Compound & Space group & System & Theory & Remark & Average volume per atom [Å³ per atom] & expt. \\
\hline
Pt4 Ti3 & I4/mmm & - & HSE12s & - & 15.7 & - \\
ZrTiVN3 & P3m1 & +2.4% biaxial strain in the (0001) plane & revTPSS & - & 10.3 & - \\
C17H22O5S & P1 & at 3 GPa & PET-OMat-S+D3(BJ) (machine-learned potential) & - & 7.8 & C17H22O5S (P1) at ambient pressure: volume = 9.11 Å³/atom (100 K, diffraction) \\
Ta4FeZn & P4/mmm & - & PBEsol & - & 15.8 & - \\
C12H4I4O2S4 & P-1 & +0.5% biaxial strain parallel to (100) & r²SCAN+rVV10 & - & 16.7 & unstrained C12H4I4O2S4 (P-1): volume = 17.76 Å³/atom (300 K, diffraction) \\
Co1 Mo2 Ru3 & P-6m2 & - & SevenNet-0 (machine-learned potential) & - & 14.2 & - \\
Fe2 Pd1 Te4 & C2/m & ferromagnetic alignment & r2SCAN & doubtful & 22.8 & - \\
O2 Se1 & P1 & - & optB88-vdW & - & 16.2 & O2 Se1 (P42/mbc): volume = 14.75 Å³/atom (286 K, diffraction) \\
gamma-Cu3Sn & Fm-3m & 8 GPa & PBEsol & - & 13.2 & Cu3Sn (Cmcm) at ambient pressure: volume = 14.28 Å³/atom (293 K, diffraction) \\
WPO4F & C2/c & -1% biaxial strain in the (001) plane & PBEsol & - & 13.2 & - \\
Ir1 Mn1 & P4/mmm & - & PET-OMat-S (machine-learned potential) & - & 13.3 & volume = 13.53 Å³/atom (diffraction) \\
RhAgCu6 & Pmm2 & - & r2SCAN & - & 12.6 & - \\
C7 Mo3 Si4 & R3m & 10 GPa & SevenNet-l3i5 (machine-learned potential) & - & 11.1 & - \\
Cd1 Cu2 Sc4 Zn1 & R-3m & +1.5% biaxial strain parallel to (0001) & r2SCAN & - & 19.0 & - \\
F6 N1 S2 Sb1 & C2/m & 2 GPa & rev-vdW-DF2 & - & 15.3 & - \\
In2Se & P63/mmc & - & r2SCAN & - & 28.0 & - \\